compound & space group & functional & equilibrium volume V$_{0}$ from ML force field relaxation only (no DFT relaxation) [Å³ per atom] & formation energy from a machine-learning potential on its own relaxed structure without DFT relaxation [eV/atom] & machine-learned force field energy above the hull of competing phases (MLFF-optimised geometry, not optimised by DFT) [meV/atom] & lab value \\
\hline
AsNaTe$_{2}$ & Cc, #9 & a learned potential, on a structure that the potential relaxed and DFT didn't & 30.71 & -0.408 & 33 & - \\
LiO & Cmce, #64 & a learned potential, on a structure that the potential relaxed and DFT didn't & 8.50 & -1.593 & 51 & Li2O2 (P63/mmc): formation enthalpy = -634.3 kJ/mol, or -1.644 eV/atom (298.15 K); LiO (P63/mmc): volume = 8.47 Å³/atom (diffraction) \\
CoNb$_{2}$O$_{6}$ & P4$_{2}$/mnm, #136 & a learned potential, on a structure that the potential relaxed and DFT didn't & 11.32 & -2.534 & 33 & CoNb2O6 (Pbcn): volume = 11.32 Å³/atom (diffraction) \\
La$_{2}$N$_{7}$V$_{3}$ & R3, #146 & a learned potential, on a structure that the potential relaxed and DFT didn't & 14.67 & -0.882 & 290 & - \\
AlLi$_{3}$O$_{5}$Ti & P4/nmm, #129 & a learned potential, on a structure that the potential relaxed and DFT didn't & 9.97 & -2.840 & 144 & - \\
Li5BO4 & Cmc21 & a learned potential, on a structure that the potential relaxed and DFT didn't & 7.88 & -2.329 & 76 & - \\